Simulation summary

SCAN run on delta-TiH2 (No. 225), +2.4% uniaxial strain along [111] finished: N(E) within ~0.2 eV of E_F = 0.442 states/eV per atom, average Fermi velocity = 2.067 10⁵ m/s, strain energy per atom = -1.880 meV per atom, uniaxial stress σ (positive in tension) = -1.569 GPa
GGA-PBE run on Ag2NiSn (No. 225), on the lattice of Cu2NiSn finished: N(E) within ~0.2 eV of E_F = 0.389 states/eV per atom, average Fermi velocity = 8.416 10⁵ m/s, maximum atom-resolved spin moment = 0.000 μ_B
PET-MAD-S 1.6 (machine-learned potential) run on InS, ultrathin sheet, +3.2% uniaxial strain in its plane, at right angles to a shortest lattice vector, other dimensions held finished: strain energy per atom = 6.152 meV per atom, σ_2D (uniaxial, tensile positive) = 1.839 N/m
GGA-PBE run on NaInS2 (No. 166), on the lattice of NaBiS2 (remark: doubtful) finished: lowest Γ-point phonon frequency excluding acoustic modes (imaginary reported as negative) = 111.9 cm^-1
vdW-DF-cx run on HSbTe3 (R-3) finished: N(E) within ~0.2 eV of E_F = 0.513 states/eV per atom
PET-OMat-S (machine-learned potential) run on Co2Ni2SiGe3 (No. 6) finished: atomic volume = 13.1 Å³/atom
SCAN run on K2MoCl6 (No. 225), +2.25% biaxial strain in the (111) plane finished: N(E) within ~0.2 eV of E_F = 0.552 states/eV per atom, spin polarisation near the Fermi level = 100 %, maximum atom-resolved spin moment = 1.783 μ_B
GGA-PBEsol run on stannite Cu2CdSiTe4 (I-42m), +2.4% uniaxial strain along [110] finished: strain energy per atom = 2.630 meV per atom
optB88-vdW run on CaPd2P2 (No. 139) (remark: without LO-TO splitting) finished: top zone-centre optical mode = 428 cm^-1
vdW-DF2 run on galena (PbS) (Fm-3m) finished: atomic volume = 29.7 Å³/atom [experiment: volume = 26.06 Å³/atom (250 K, diffraction)]
GW (G0W0@PBE) run on 1T-HfSe2 finished: calculated smallest valence-to-conduction band gap at the same k-point = 2.081 eV [experiment: smallest direct gap = 2.02 eV (1T, reflectivity)]
GGA-PBE run on rhombohedral CsGeCl3, +0.75% uniaxial strain along [1-100] finished: atomic volume = 33.7 Å³/atom
GGA-PBEsol run on Co2NiSi6 (P-3m1) finished: atomic volume = 12.6 Å³/atom
RPBE run on α-AlPO4, at 10 GPa finished: average electron effective mass = 0.48 mₑ
PET-MAD-S 1.6 (machine-learned potential) run on SiGe (No. 156), -1% biaxial strain in the (10-10) plane finished: lowest Γ-point phonon frequency excluding acoustic modes (imaginary reported as negative) = 65.02 cm^-1
GGA-PBEsol run on CaRu2HfO6 (No. 155) finished: N(E) within ~0.2 eV of E_F = 0.665 states/eV per atom, spin polarisation near the Fermi level = -25.13 %, maximum atom-resolved spin moment = 0.532 μ_B
PBE+U run on NaLi3Mn4O8 (C2/m) finished: lattice constant a = 10.15 Å, b lattice parameter = 6.224 Å, length of lattice vector c = 6.199 Å, lattice angle β of the conventional cell = 126.2 °
GGA-PBEsol run on TiMnO3 (R3c) (remark: not the ground state) finished: calculated energy band gap = 0.54 eV
r²SCAN run on FeNi3Zn3O8 (No. 166) finished: magnetic moment per atom = 0.13 Bohr magnetons per atom
GGA-PBE run on cubic perovskite CsCaF3, +3% biaxial strain in the (001) plane, other dimensions held (remark: doubtful) finished: hole effective mass (harmonic mean over directions) = 3.889 mₑ
PET-OMAD-S (machine-learned potential) run on tetragonal zircon BiVO4 (I41/amd), at 9 GPa finished: atomic volume = 13.3 Å³/atom [experiment: BiVO4 (I41/amd) at ambient pressure: volume = 14.63 Å³/atom (diffraction)]
BLYP+U run on Cu4Al3GaO8 (No. 164) (remark: doubtful) finished: hole effective mass (harmonic mean over directions) = 3.238 mₑ
PET-OMat-S+D3(BJ) (machine-learned potential) run on InGaS2 (No. 164) finished: atomic volume = 23.9 Å³/atom
RPBE run on SnSiO4 (No. 216) finished: calculated smallest valence-to-conduction band gap at the same k-point = 2.892 eV